Formula; Theory; Calculated min. direct gap [eV]; experiment
cubic perovskite lithium barium fluoride; HSE06@PBE; 8.797; optical gap = 10.08 eV (single crystal, VUV absorption edge)